Benchmark for braunite Mn7SiO12

Lattice constant c: calculated: vdW-DF2 19 Å; r2SCAN 18.68 Å; LAK 18.85 Å; vdW-DF-cx 18.57 Å; PBE 18.71 Å; MS2 18.6 Å; PBE0 18.65 Å; HSE06 18.66 Å; LDA 18.23 Å; vdW-DF3-opt2 18.59 Å; r2SCANh 18.64 Å; BLYP 18.9 Å; r2SCAN+rVV10 18.64 Å; r2SCAN0 18.59 Å | expt.: 18.76 Å (braunite); 18.696 Å (diffraction)
Density: calculated: r2SCAN+U 4.77 g/cm³; r2SCAN 4.82 g/cm³ | expt.: 4.77 g/cm³ (braunite, single crystal, measured density)
Formation energy: calculated: PBE -1.785 eV/atom; PBEsol -1.786 eV/atom; optB86b-vdW -1.952 eV/atom; PBE+U -2.17 eV/atom; vdW-DF2 -2.12 eV/atom; HSE06 -2.087 eV/atom; revPBE -1.69 eV/atom; vdW-DF3-opt2 -1.961 eV/atom; LDA -1.922 eV/atom; r2SCAN+D4 -2.299 eV/atom; PBE0 -2.102 eV/atom; B3LYP -2.236 eV/atom; BLYP -1.92 eV/atom; r2SCAN -2.233 eV/atom | expt.: -4261 kJ/mol, or -2.208 eV/atom (formation enthalpy, braunite, powder, 298.15 K, phase equilibrium with third-law analysis); -4260 kJ/mol, or -2.2076 eV/atom (formation enthalpy, braunite, 298.15 K)